DFT results

According to r2SCAN+rVV10, C15 CaPd2 has a DOS near E_F (about ±0.2 eV) of 0.511 states/eV per atom.
According to LDA, Ga2MnSi (space group Fm-3m) (remark: not the ground state) has a calculated band gap of 0.00 eV.
According to MACE-MPA-0 (machine-learned potential), HfZrO4 (space group R-3m) (at 3 GPa) has a volume of 11.0 Å^3/atom.
At the SevenNet-0 (machine-learned potential) level, SnPbHf2O6 (space group Amm2) (+2% equibiaxial strain in (010)) shows an energy relative to the unstrained structure of 7.807 meV per atom and an average of the two in-plane principal stresses (tension taken as positive) of 4.189 GPa.
According to optB88-vdW, InPS4 (space group I-4) has a conduction-band effective mass of 0.35 m₀.
At the PBE level, Ga2AlP2N (space group P3m1) (remark: doubtful) shows a Voigt–Reuss–Hill shear modulus of 46.03 GPa, a VRH Young's modulus of 119.0 GPa, an elastic tensor component C11 of 150.8 GPa, an elastic tensor component C12 of 78.17 GPa, an elastic tensor component C13 of 46.77 GPa and an elastic tensor component C33 of 217.3 GPa.
According to PET-OMat-S (machine-learned potential), MnFe2Ni2 (space group P4/mmm) has a volume of 11.2 Å^3/atom.
According to LAK, InGaAlN3 (space group P3m1) (remark: doubtful) has a hole conductivity effective mass (directional harmonic mean) of 0.542 m₀.
According to MACE-MPA-0+D3(BJ) (machine-learned potential), Al2O3 (space group R-3) has a volume of 9.0 Å^3/atom. When Al2O3 (R-3c) is measured, the volume is 8.50 Å³/atom (diffraction).
At the PBEsol level, Zn6MoWN8 (space group Pm) (+1.5% equibiaxial strain in (010)) shows a volume of 12.2 Å^3/atom.
According to PBE, Fe3Co2 (space group C2/m) (+1% equibiaxial strain in (010)) has a DOS near E_F (about ±0.2 eV) of 0.644 states/eV per atom, a spin polarization near E_F of -54.60 %, a largest local magnetic moment (spin contribution) of 2.627 Bohr magnetons, an energy relative to the unstrained structure of 1.557 meV per atom and an average of the two in-plane principal stresses (tension taken as positive) of 2.526 GPa.
According to PBE+D3(BJ), InGa5PAs5 (space group Cm) (+1.5% equibiaxial strain in (010)) has an energy relative to the unstrained structure of 4.669 meV per atom and an average of the two in-plane principal stresses (tension taken as positive) of 2.068 GPa.
According to revPBE, HfTi3Si4 (space group Pm) ([010] axis strained by +3%, remaining dimensions unchanged) has a DOS near E_F (about ±0.2 eV) of 0.315 states/eV per atom, an energy relative to the unstrained structure of 10.45 meV per atom and a σ (uniaxial, tension positive) of 6.787 GPa.
According to HSE06@PBE, Mg3ZnO4 (space group P4/mmm) (-4.5% uniaxial deformation along [001]) has a calculated minimum direct band gap of 5.899 eV.
According to r2SCAN, Mo2Se3Te (space group P3m1) (-0.75% equibiaxial strain in (0001)) has a calculated band gap of 0.71 eV. Experimentally, Mo2Se3Te (alloy, P63/mmc) has an optical gap of 1.42 eV (1 layer, photoluminescence peak).
According to PBE, ferrite (Fe) (at 6 GPa) has a magnetization M of 2.20 μB per atom. Experimentally, Fe (bcc, Im-3m) at ambient pressure has a saturation moment per atom of 2.2 μB.
According to MACE-MPA-0+D3(BJ) (machine-learned potential), a sheet of WS2 (remark: without LO-TO splitting) has a maximum zone-center phonon frequency (no LO-TO splitting) of 428 cm^-1.
At the PBEsol level, HfSiC2 (space group R3m) (-1% equibiaxial strain in (0001)) shows a calculated minimum direct band gap of 1.167 eV.
At the revPBE+D3 level, Sb2S3 (space group R-3m) shows an incompressibility of 36 GPa. Experimentally, Sb2S3 (Pnma) has a bulk modulus of 26.9 GPa.
According to LDA, a nanosheet of TiZrTaSe6 has an electron work function of 5.35 eV.
At the PBE level, erniggliite (Tl2As2SnS6) (+1% uniaxial deformation along [0001]) shows a mean ε_trans of -0.098 %.
At the PET-OMAD-S (machine-learned potential) level, Li2TiWO6 (space group R3) shows an incompressibility of 117 GPa.
At the PBEsol level, HgBe5Te6 (space group Cm) (remark: without LO-TO splitting) shows a maximum zone-center phonon frequency (no LO-TO splitting) of 489 cm^-1.
At the r2SCAN level, Ga2AlInAsBi3 (space group Cm) (remark: doubtful) shows a DOS near E_F (about ±0.2 eV) of 0.036 states/eV per atom.